1. rock-salt SnTe (Fm-3m), +1% biaxial strain in the (001) plane: LDA volume 31.0 Å³/atom [experimental value: unstrained SnTe (Fm-3m): volume 31.55 Å³/atom (diffraction)]
2. LaCu2Si2 (I4/mmm): r2SCAN+D3(BJ) density of states within about 0.2 eV of the Fermi level 0.270 states/eV per atom
3. InGaPAs (I212121): SevenNet-0 (machine-learned potential) volume 24.8 Å³/atom
4. GaSe (I4/mcm), -2.4% uniaxial strain along [110]: MACE-MPA-0 (machine-learned potential) energy relative to the unstrained cell 2.241 meV/atom, uniaxial stress, positive in tension -1.267 GPa
5. ordered Ga0.5Al0.5Sb (P3m1), +1% biaxial strain in the (11-20) plane: PBEsol (remark: without LO-TO splitting) highest zone-center phonon 310 cm-1
6. PbBr2, sheet: PBE computed smallest direct gap 3.195 eV
7. FeI2, 2D form: HSE06 largest spin moment on one atom 3.585 μB
8. La2ScRuO6 (P4/mmm), at 3 GPa: PBEsol computed band gap 0.00 eV
9. stannite Cu2ZnSnSe4: PBEsol volume 23.4 Å³/atom [experimental value: volume 22.93 Å³/atom (diffraction)]
10. MoCo2Al (P4/mmm): EAM (force field) (remark: doubtful: it relaxed to a cell whose proportions differ from the given one's by over 8%) volume 13.6 Å³/atom
11. ZrRuSi2 (Pmn21): PBE (remark: doubtful: it includes the strain energy of another functional's geometry) formation energy -0.69 eV/atom
12. Ba2BiTaO6 (Pmm2), on the lattice of Pb2BiTaO6: rev-vdW-DF2 mean distance to the nearest neighbour 2.122 Å, mean distance from the Ba site to its 6 nearest neighbours 2.761 Å
13. ZrSe2, 2D form, -2.4% uniaxial strain along a shortest lattice vector: PBE lowest optical phonon at the zone centre (negative if imaginary) 88.24 cm⁻¹
14. HgZn (P4/mmm): LDA volume 18.0 Å³/atom
15. Al6P5N (P31m), -1.2% biaxial strain in the (0001) plane: PBEsol (remark: without LO-TO splitting) highest zone-center phonon 612 cm-1
16. quartz-type GeO2: r²SCAN lowest optical phonon at the zone centre (negative if imaginary) 120.9 cm⁻¹